Simulation summary

Q: What does PET-OMat-S (machine-learned potential) give for monoclinic MoP$_2$ (molybdenum diphosphide) (space group C2/m, #12) (-3% biaxial strain in the (001) plane) (remark: without LO-TO splitting)?
A: The maximum zone-center phonon frequency (no LO-TO splitting) is 482 cm^-1.

Q: What does r²SCAN give for orthorhombic Cd$_2$Zn$_2$S$_3$Te (space group Amm2, #38) (at 4 GPa) (remark: without LO-TO splitting)?
A: The maximum zone-center phonon frequency (no LO-TO splitting) is 319 cm^-1.

Q: What does r²SCAN give for tetragonal ordered Ga$_{0.2}$Al$_{0.8}$N (space group I$\bar{4}$, #82) (remark: without LO-TO splitting)?
A: The maximum zone-center phonon frequency (no LO-TO splitting) is 736 cm^-1.

Q: What does rVV10 give for monoclinic InGaBi$_2$S$_2$ (space group Cm, #8) (+3.38% shear strain between [001] and [010]) (remark: without LO-TO splitting)?
A: The maximum zone-center phonon frequency (no LO-TO splitting) is 259 cm^-1.

Q: What does PET-MAD-S 1.6+D3(BJ) (machine-learned potential) give for tetragonal ZnAl$_2$Se$_4$ (zinc aluminum selenide) (space group I$\bar{4}$2m, #121) (remark: without LO-TO splitting)?
A: The maximum zone-center phonon frequency (no LO-TO splitting) is 416 cm^-1.

Q: What does r²SCAN give for monoclinic SrGeAs$_2$O$_8$ (space group C2/m, #12) (remark: without LO-TO splitting)?
A: The maximum zone-center phonon frequency (no LO-TO splitting) is 939 cm^-1.

Experiment gives Cs2LiInCl6 (R-3m) a highest zone-centre phonon of 321 cm⁻¹ (powder, Raman).
Q: What does PET-OMat-S (machine-learned potential) give for trigonal Cs$_2$LiInCl$_6$ (space group P$\bar{3}$m1, #164) (remark: without LO-TO splitting)?
A: The maximum zone-center phonon frequency (no LO-TO splitting) is 309 cm^-1.

Q: What does r²SCAN give for NiPt2Au9 (space group C2/m) (+3% biaxial strain in the (001) plane, other dimensions held) (remark: without LO-TO splitting)?
A: The maximum zone-center phonon frequency (no LO-TO splitting) is 160 cm^-1.

Q: What does MACE-MPA-0 (machine-learned potential) give for tetragonal Ga$_2$Te$_5$ (digallium pentatelluride) (space group I4/m, #87) (+1.5% uniaxial strain along [100]) (remark: without LO-TO splitting)?
A: The maximum zone-center phonon frequency (no LO-TO splitting) is 204 cm^-1.

Task: estimate the GGA-PBEsol result for Rb2KPdCl5F (space group Cm) (remark: without LO-TO splitting).
Answer: maximum zone-center phonon frequency (no LO-TO splitting) 443 cm^-1

Q: What does r²SCAN give for orthorhombic Rb$_2$NaAgTiSe$_4$ (space group C222, #21) (at 8 GPa) (remark: without LO-TO splitting)?
A: The maximum zone-center phonon frequency (no LO-TO splitting) is 378 cm^-1.

Q: What does HSE give for tetragonal TaNb$_2$W$_3$ (space group P4/mmm, #123) (remark: without LO-TO splitting)?
A: The maximum zone-center phonon frequency (no LO-TO splitting) is 250 cm^-1.

Q: What does GGA-PBEsol give for tetragonal TaPd$_2$ (space group I4/mmm, #139) (remark: without LO-TO splitting)?
A: The maximum zone-center phonon frequency (no LO-TO splitting) is 218 cm^-1.

Task: estimate the SOGGA result for YPd2Sn (space group Fm-3m) (at 5 GPa) (remark: without LO-TO splitting).
Answer: maximum zone-center phonon frequency (no LO-TO splitting) 191 cm^-1

Task: estimate the PET-OMat-S (machine-learned potential) result for orthorhombic Mg$_2$InHf$_3$Ir$_6$ (space group Immm, #71) (remark: without LO-TO splitting).
Answer: maximum zone-center phonon frequency (no LO-TO splitting) 306 cm^-1

Task: estimate the GGA-PBEsol result for HfSnO4 (space group Cmmm) (-4.5% biaxial strain in the (001) plane) (remark: without LO-TO splitting).
Answer: maximum zone-center phonon frequency (no LO-TO splitting) 843 cm^-1